1. monoclinic CrMo3N2 (space group C2/m): DFT-PBE volume 12 Å³ per atom
2. tetragonal MgO6Sr2W (space group P4/mbm): DFT-PBEsol highest zone-centre vibration of the computed cell 878.7 cm⁻¹, energy relative to the I4/m order 182.5 meV/atom
3. alpha-Br3CsPb: revTPSS shear modulus (Hill average) 8.61 GPa, Young's modulus (Hill average) 22.57 GPa, elastic constant C11 47.71 GPa, elastic constant C12 6.08 GPa, elastic constant C44 4.30 GPa [measured: C44 2.45 GPa (at 420 K, by inelastic neutron scattering, on a single crystal); Br3CsPb (Pnma): Young's modulus 15.8 GPa]
4. tetragonal BGaP2 (space group P-4m2): optB88-vdW volume 16 Å³ per atom
5. monoclinic SiSn7 (space group Cm), biaxially strained by +1.5% in the (001) plane, cell otherwise fixed: r2SCAN+D3(BJ) density of states within about 0.2 eV of the Fermi level 0.047 states/eV per atom
6. cubic F6K2Ni (space group Fm-3m), in the Rb2NiF6 lattice: DFT-r2SCAN mean electron effective mass 3.83 electron masses
7. tetragonal HfNbO6Sr2 (space group I4/m): DFT-PBEsol volume 13 Å³ per atom
8. rhombohedral AlB5N6 (space group R32), uniaxial strain ε = +0.8% along [11-20]: PBE+D3(BJ) calculated smallest direct gap 3.750 eV
9. hexagonal Ga2InP3 (space group P63mc): DFT-PBE calculated smallest direct gap 0.802 eV
10. hexagonal Nb2SSe3 (space group P-6m2): DFT-PBE (remark: doubtful: it includes the strain energy of another functional's geometry) formation energy -0.9 eV per atom
11. CoNiGeSi (space group P21), -2% biaxial strain in the (001) plane: DFT-PBEsol volume 11 Å³ per atom
12. trigonal HfMo2ReS8 (space group P3m1): DFT (LDA) (remark: doubtful: it includes the strain energy of another functional's geometry) formation energy -1.2 eV per atom